Computed values

* InAlMo2O8 [P-3m1, No. 164]: PBEsol mean electronic dielectric constant ε∞ 3.687, long-wavelength index of refraction (isotropic average) 1.920, refractive index difference ne − no -0.097
* Sn5GeSe6 [C2/m]: r2SCAN a-axis length 7.311 Å, b-axis lattice constant 12.62 Å, c lattice constant 7.293 Å, mass density 5.963 g cm⁻³, avg. NN distance rNN 2.914 Å, conventional unit-cell parameter β 109.4 degrees
* LaHS2 [P2_1/m, No. 11], -3% [100] uniaxial strain, lateral dimensions fixed: PBEsol lowest ω_opt(Γ) (< 0 if imaginary) -190.0 1/cm
* HfPtPdCu [I-4m2, No. 119], +2.4% equibiaxial strain in (001), other strain components zero: r2SCAN lowest ω_opt(Γ) (< 0 if imaginary) 108.5 1/cm
* NaGeAs [R3m, No. 160], using the NaGeP cell parameters: PBEsol theoretical direct gap Eg,dir 1.329 eV
* CaAg2 [Imma, No. 74], (010)-plane biaxial strain: -3%: HSE06 N(E) within ~0.2 eV of EF 0.326 states/eV per atom, E_strain 16.38 meV/atom, mean in-plane normal stress in the tension-positive convention -3.705 GPa
* Cd7Sn [Fm-3m, No. 225], using the Ag7Sn cell parameters: HSE12 (remark: without LO-TO splitting) maximum zone-center phonon frequency (no LO-TO splitting) 200 1/cm
* VPd2Au [P4/mmm]: LDA (remark: doubtful: it includes the strain energy of another functional's geometry) enthalpy of formation -0.2 eV per atom
* Ta2Mo3 [I4/mmm, No. 139], using the W2Mo3 cell parameters: SevenNet-0 (machine-learned potential) lowest ω_opt(Γ) (< 0 if imaginary) 81.80 1/cm
* Te2Se [R3m], +2.4% biaxial strain in the (0001) plane: rev-vdW-DF2 lowest ω_opt(Γ) (< 0 if imaginary) 82.77 1/cm, isotropic average of the lattice thermal conductivity tensor at 300 K 2.088 W/(m K), κph(300 K) perpendicular to the c axis 2.716 W/(m K), lattice thermal conductivity κL along c at 300 K 0.833 W/(m K), average κL at 300 K (isotopically pure) 2.101 W/(m K)
* Ca2SSe [R-3m, No. 166], +1.5% [0001] uniaxial strain, lateral dimensions fixed: HSE06 theoretical direct gap Eg,dir 3.976 eV
* Ti3Al (trititanium aluminide) [I4/mmm, No. 139]: PET-OMAD-S (machine-learned potential) elastic Debye temperature θD 462.1 K [experiment: Ti0.75Al0.25 (alloy, α2): Debye temperature 495 K (calorimetric, low-temperature calorimetry)]
* CsTlI2 [R3m, No. 160]: r2SCAN mean electronic dielectric constant ε∞ 3.559, long-wavelength index of refraction (isotropic average) 1.887, refractive index difference ne − no -0.031
* 4H-ZnS [P63mc], -1% uniaxial strain along [0001]: PBEsol mean atomic volume 19 Å³/atom [experiment: unstrained ZnS (4-layer polytype, P63mc): volume 19.81 Å³/atom (diffraction)]
* B2PSb [R3m, No. 160], +0.5% [0001] uniaxial strain: PBEsol E_strain 0.336 meV/atom, uniaxial stress σ (positive in tension) 1.528 GPa
* Ga3Sb2 [P-3m1]: PBEsol bulk resistivity at room temperature 30 uOhm cm